Task: estimate the r2SCAN result for MgTiO₃ [#140].
Answer: theoretical Eg^dir 2.685 eV
As measured, MgTiO3 (geikielite, R-3) has a band gap of 3.7 eV.

Q: What does PBE+D3 give for ZnSiN₂ [#156]?
A: The theoretical Eg^dir is 0.628 eV.

Task: estimate the HSE03 result for Cs₂AgYCl₆ [#225].
Answer: theoretical Eg^dir 5.428 eV

Q: What does HSE06@PBE give for K₃Li₃PAs [#160] (+0.8% biaxial strain parallel to (0001))?
A: The theoretical Eg^dir is 1.900 eV.

Q: What does HSE06 give for a sheet of Cd2SSe?
A: The theoretical Eg^dir is 2.719 eV.

Q: What does r²SCANh give for TiSi₄C₅ [#160] (P = 4 GPa)?
A: The theoretical Eg^dir is 2.384 eV.

Q: What does LAK give for ordered Mg₀.₅Cd₀.₅Te [#115]?
A: The theoretical Eg^dir is 2.005 eV.

Q: What does PW91 give for cubic BaSnO₃ [#221] (initial symmetry P4mm)?
A: The theoretical Eg^dir is 1.291 eV.
Experimentally, it has a smallest direct gap of 3.1 eV (cubic perovskite, single crystal, optical transmission).

Q: What does PBE0@PBE give for PbSiC₂ [#160] (-3% biaxial strain parallel to (0001))?
A: The theoretical Eg^dir is 1.868 eV.

Task: estimate the GLLB-SC result for In₅AlN₆ [#8] (+2.25% strain applied along the [100] axis).
Answer: theoretical Eg^dir 0.769 eV

Task: estimate the HSE06 result for beta-Si₃N₄.
Answer: theoretical Eg^dir 5.966 eV
Experiment gives Si3N4 (c (cubic), Fd-3m) a band gap of 4.8 eV.

Task: estimate the PBE0 result for ordered AlAs₀.₅Sb₀.₅ [#160] (-1% strain applied along the [11-20] axis).
Answer: theoretical Eg^dir 1.714 eV

Q: What does HSE06 give for MgSnO₂ [#99]?
A: The theoretical Eg^dir is 2.825 eV.

Task: estimate the HSE06@PBE result for Ag2TaNbO6 [R3].
Answer: theoretical Eg^dir 3.728 eV

Q: What does HSE06 give for 4H-SnSe₂ (-4.5% biaxial strain parallel to (0001))?
A: The theoretical Eg^dir is 1.085 eV.
Experimentally, unstrained SnSe2 (CdI2 type (C6), P-3m1) has a smallest direct gap of 1.62 eV (direct transition, optical absorption).

Q: What does RPBE give for CdZnSSe [#156]?
A: The theoretical Eg^dir is 0.687 eV.
Experimentally, Cd0.5Zn0.5S0.5Se0.5 (wurtzite, P63mc) has a band gap of 2.45 eV (film, 300 K, optical transmission).

Task: estimate the HSE06@PBE result for LiAgF₂ [#123].
Answer: theoretical Eg^dir 3.975 eV

Task: estimate the PBEsol result for ordered AgCl₀.₂₅I₀.₇₅ [#8] (P = 0.5 GPa).
Answer: theoretical Eg^dir 1.033 eV

Task: estimate the GW (G₀W₀@PBEsol) result for cubic perovskite BaTiO₃ (+1.2% biaxial strain parallel to (111)).
Answer: theoretical Eg^dir 3.077 eV
Measurements on unstrained BaTiO3 (Pm-3m) find a band gap of 3.41 eV (thermal gap from high-temperature equilibrium conductivity (above 600 C), conductivity minimum vs PO2).

Task: estimate the HSE03 result for MgCdZnO₃ [#8] (strained +1.5% in shear between [010] and [001]).
Answer: theoretical Eg^dir 2.190 eV

Q: What does HSE06@PBE give for α-Ga2O3 [R-3c]?
A: The theoretical Eg^dir is 4.609 eV.
Experiment gives it a smallest direct gap of 5.3 eV (α (corundum)).

Q: What does PBE0@PBE give for HfGeO₄ [#113] (under biaxial strain of +2.4% in the (001) plane, other dimensions fixed)?
A: The theoretical Eg^dir is 4.660 eV.

Q: What does HSE06@PBE give for InAlO₃ [#194] (P = 9 GPa)?
A: The theoretical Eg^dir is 4.455 eV.

Q: What does HSE06@PBE give for ordered Mg₀.₂Zn₀.₈O [#8]?
A: The theoretical Eg^dir is 2.901 eV.
In experiments on Mg0.2Zn0.8O (alloy, Fm-3m), the smallest direct gap is 4.73 eV (film, abstract says band gap).